[GGA-PBEsol] monoclinic AlGaO3 (space group Cm, monoclinic), +2.25% biaxial strain parallel to (001), zero out-of-plane strain (remark: doubtful): direction-averaged hole mass mh (harmonic mean) = 5.327 m₀
[AM05] orthorhombic molybdic anhydride (MoO3) (space group Cmcm, orthorhombic) (remark: doubtful: it includes the strain energy of another functional's geometry): relative total energy (Pnma phase taken as zero) = 17.38 meV atom⁻¹
[PBE0@PBE] zinc-blende ZnS (space group F-43m), at 3 GPa: calculated band gap = 4.10 eV; vs experimental value: ZnS (sphalerite, F-43m) at ambient pressure: band gap 3.54 eV (298 K)
[HSE06 hybrid DFT] chalcopyrite CuGaSe2 (space group I-42d), at 2 GPa: calculated band gap = 1.28 eV; vs experimental value: CuGaSe2 (chalcopyrite, I-42d) at ambient pressure: band gap 1.67 eV
[GGA-PBE] 4H-carborundum, ε_biax = +1.5% in the (0001) plane: direction-averaged hole mass mh (harmonic mean) = 0.534 m₀, E(ε) − E(0) = 8.193 meV atom⁻¹, average in-plane normal stress (+ tensile, − compressive) = 8.172 GPa; vs experimental value: unstrained SiC (4H, P63mc): hole mass 1 m_e (density-of-states)
[optB88-vdW] tetragonal caesium silver antimony bromide (Cs2AgSbBr6) (space group P4/mmm, tetragonal), P4/mmm-ordered, unlike-pair fraction 33% (remark: doubtful: it includes the strain energy of another functional's geometry): energy per atom referenced to the Fm-3m atomic arrangement = 51.09 meV atom⁻¹
[HSE06+D3(BJ)] trigonal S6SnZn5 (space group P3m1, trigonal): calculated band gap = 0.98 eV
[r2SCAN meta-GGA] orthorhombic AlHf2Zr (space group Pmm2, orthorhombic), ε_biax = -0.8% in the (010) plane: average DOS within approximately ±0.2 eV of the Fermi level = 0.803 states/eV per atom, Fermi-surface average of vF = 2.781 10⁵ m/s
[PBE+D3(BJ)] monoclinic Mo2S5Se3W2 (space group Pm, monoclinic), [100] axis strained uniaxially by -2.4%: volume = 18.1 Å³ per atom
[r2SCAN meta-GGA] tetragonal BaCaHf2O6 (space group P4/mmm, tetragonal) (remark: doubtful: it includes the strain energy of another functional's geometry): enthalpy of formation = -3.66 eV per atom
[GGA-PBE] orthorhombic Si8TaW3 (space group Cmmm, orthorhombic) (remark: doubtful: the k-mesh, or the interpolation on it, may be too coarse): average DOS within approximately ±0.4 eV of the Fermi level = 0.229 states/eV per atom
[r2SCAN meta-GGA] SSb6Se4Te4, sheet (remark: doubtful): EA = 4.58 eV
[optB88-vdW] orthorhombic Al2LaO6Sc (space group Imm2, orthorhombic), [001] axis strained uniaxially by +1.5%: calculated direct band gap = 3.606 eV
[GGA-PBE] trigonal N3Nb2V (space group P-3m1, trigonal), at 1.5 gigapascals: average DOS within approximately ±0.2 eV of the Fermi level = 0.598 states/eV per atom
[EAM (force field)] rhombohedral Ag2Au5 (space group R-3m, rhombohedral), +1.5% biaxial strain parallel to (0001), zero out-of-plane strain: E(ε) − E(0) = 7.257 meV atom⁻¹, average in-plane normal stress (+ tensile, − compressive) = 4.326 GPa
[r2SCAN meta-GGA] trigonal C5GeSn6 (space group P3m1, trigonal) (remark: doubtful: it includes the strain energy of another functional's geometry): enthalpy of formation = 0.73 eV per atom
[r2SCAN meta-GGA] MgCdZn2O4 (space group C2), Amm2 order: volume = 13.5 Å³ per atom
[TPSS] monoclinic Ge7Sn (space group Cm, monoclinic): volume = 25.2 Å³ per atom
[HSE06 hybrid DFT] KCrAs2O7 (space group C2): magnetic moment = 0.27 μ_B/atom
[GGA-PBEsol] B1 barium monosulfide, ε_biax = +1.5% in the (001) plane: static dielectric constant ε0 = 15.5; vs experimental value: unstrained BaS (Fm-3m): static permittivity 11.3
[SevenNet-l3i5 (machine-learned potential)] tetragonal Al5CoNbTi (space group P4/mmm, tetragonal): minimum optical phonon frequency ω_min at the Γ point (imaginary modes negative) = -33.19 cm-1
[GGA-PBEsol] RuNiAl4 (space group I4/mmm): average DOS within approximately ±0.2 eV of the Fermi level = 0.467 states/eV per atom
[PET-OMat-S (machine-learned potential)] antifluorite sodium monosulfide (remark: without LO-TO splitting): highest Γ-point phonon frequency = 190 cm-1
[LAK] trigonal Mo3ReS5Se3 (space group P3m1, trigonal), ε_biax = +0.8% in the (0001) plane: average DOS within approximately ±0.4 eV of the Fermi level = 0.144 states/eV per atom, spin polarisation near the Fermi level = 69.02 %, largest atomic spin magnetic moment = 1.049 Bohr magnetons
[PBE+D3(BJ)] hexagonal MoS2Se2V (space group P-6m2, hexagonal), ε_biax = +2.4% in the (0001) plane: average DOS within approximately ±0.2 eV of the Fermi level = 0.197 states/eV per atom, spin polarisation near the Fermi level = -27.25 %, largest atomic spin magnetic moment = 0.877 Bohr magnetons, E(ε) − E(0) = 13.61 meV atom⁻¹, average in-plane normal stress (+ tensile, − compressive) = 4.953 GPa
[GGA-PBEsol] orthorhombic B2CoMn (space group Pmn21, orthorhombic), [100] axis strained uniaxially by -0.5%: volume = 7.8 Å³ per atom
[rev-vdW-DF2] trigonal molybdenum sulfoselenide (MoSeS) (space group P-3m1, trigonal), ε_biax = -0.8% in the (0001) plane: direction-averaged hole mass mh (harmonic mean) = 0.892 m₀, E(ε) − E(0) = 2.054 meV atom⁻¹, average in-plane normal stress (+ tensile, − compressive) = -1.998 GPa
[PW91] cubic sodium iodide (NaI) (space group Fm-3m, cubic), ε_biax = +2.4% in the (110) plane: volume = 35.8 Å³ per atom; vs experimental value: unstrained NaI (Fm-3m): volume 33.90 Å³/atom (diffraction)
[GGA-PBEsol] wurtzite AlN (space group P63mc), +1% uniaxial strain along [1-100]: E(ε) − E(0) = 0.999 meV atom⁻¹, applied uniaxial stress (σ > 0 for tension) = 3.167 GPa
[PBE+U] monoclinic CoLiMn2O6 (space group C2/m, monoclinic): unit-cell parameter a = 12.88 Å, cell parameter along the b axis = 2.883 Å, unit-cell edge length c = 5.815 Å, lattice angle β of the conventional cell = 105.6 degrees
[r²SCAN+D3(BJ)] monoclinic SSn2Te3 (space group Cm, monoclinic), ε_biax = -1.5% in the (010) plane: average DOS within approximately ±0.4 eV of the Fermi level = 0.363 states/eV per atom, E(ε) − E(0) = 2.278 meV atom⁻¹, average in-plane normal stress (+ tensile, − compressive) = -0.694 GPa
[MS2] hexagonal N2NbZr (space group P-6m2, hexagonal): average DOS within approximately ±0.2 eV of the Fermi level = 0.484 states/eV per atom, Fermi-surface average of vF = 5.505 10⁵ m/s